Simulation summary

According to HSE06, cubic BaF<sub>2</sub> has a V/N of 20 Å^3/atom. Experimentally, it has a volume of 19.86 Å³/atom (diffraction).
At the PBEsol level, Nb<sub>2</sub>CP MAX phase shows a V/N of 13 Å^3/atom.
At the r²SCAN+rVV10 level, TlAgTe [Pnma, #62] shows a V/N of 28 Å^3/atom. Experiment gives it a volume of 27.44 Å³/atom (diffraction).
At the r²SCAN+rVV10 level, Zr2SiAsTe2 [P-4m2] shows a V/N of 23 Å^3/atom.
According to r²SCAN+rVV10, In<sub>5</sub>Bi<sub>2</sub>Te [Cm, #8] has a V/N of 29 Å^3/atom.
According to r²SCAN+rVV10, hexagonal Nb<sub>5</sub>Si<sub>3</sub> has a V/N of 16 Å^3/atom. In experiments on Nb5Si3 (I4/mcm), the volume is 16.03 Å³/atom (diffraction).
According to PBEsol, Cu<sub>72</sub>AgSi<sub>23</sub> [P-6m2, #187] has a V/N of 12 Å^3/atom.
At the r2SCAN level, sulvanite-type Cu<sub>3</sub>TaSe<sub>4</sub> shows a V/N of 23 Å^3/atom.